Calculated properties

Q: What does hybrid DFT (HSE06) give for intermetallic CoNi$_3$ in No. 166 ((0001) plane strained biaxially by +2.4%, remaining dimensions unchanged)?
A: The density of states within about 0.2 eV of the Fermi energy is 0.395 states/eV per atom, the degree of spin polarisation around E$_F$ is -43.00 %, the largest atomic spin magnetic moment is 2.020 Bohr magnetons, the strain energy is 14.34 meV per atom and the ⟨σ$_∥$⟩ (tension positive) is -1.166 GPa.
Experiment gives unstrained CoNi3 (alloy, Fm-3m) an ordered moment of 1.9 μB (for Co, neutron diffuse scattering).

Q: What does DFT (r2SCAN) give for AgScBaS$_2$Te in No. 63?
A: The V/N is 26.9 Å3/atom.